Calculated properties

Nb2AsP (Pc)
functional: PBEsol
calculated band gap: 0.00 eV

KICl (P1)
functional: DD-r2SCANH
calculated band gap: 4.04 eV

MgAg6Al intermetallic (P-6m2)
functional: HISS
calculated band gap: 0.00 eV

HgCs2GeSe4 (I-4)
functional: DD-r2SCANH
calculated band gap: 2.37 eV

scandium gallium aluminum nitride (Sc2GaAlN4) (P4/mmm)
functional: HSE06
calculated band gap: 1.54 eV

hafnium zirconium tin oxide (HfZrSn2O8) (C2)
functional: PBEsol
calculated band gap: 3.17 eV

barium zirconium tin oxide (Ba2ZrSnO6) (Fm-3m)
functional: r²SCAN
calculated band gap: 4.77 eV
expt.: BaZr0.5Sn0.5O3 (alloy, Pm-3m): band gap = 4.2 eV (UV-vis diffuse reflectance at room temperature)

CsBrF (I4/mmm)
functional: r2SCAN+rVV10
calculated band gap: 3.00 eV

SrBiAsO6 (P312)
functional: DSH
calculated band gap: 4.90 eV

calcium pyroantimonate (Ca2Sb2O7) (C2/m)
functional: PBEsol
calculated band gap: 2.40 eV
expt.: Ca2Sb2O7 (orthorhombic, Imma): band gap = 4.5 eV (powder, UV-vis diffuse reflectance)

AgAlS2 (P3m1), -1.6% biaxial strain in the (11-20) plane
functional: HSE12
calculated band gap: 3.11 eV
expt.: unstrained AgAlS2 (chalcopyrite, I-42d): band gap = 3.13 eV

sodium yttrium silver selenide (NaY2AgSe4) (P2/m)
functional: HSE06
calculated band gap: 2.52 eV

zinc hafnium nitride (ZnHfN2) (I4_1/amd)
functional: HSE06
calculated band gap: 2.14 eV

SnInAlSrO6 (R3), -1% biaxial strain in the (11-20) plane
functional: optB88-vdW
calculated band gap: 2.97 eV

hafnium molybdenum nitride (HfMoN2) (P-6)
functional: HSE06
calculated band gap: 0.00 eV

NiAgCu2 intermetallic (P4mm)
functional: SG4
calculated band gap: 0.00 eV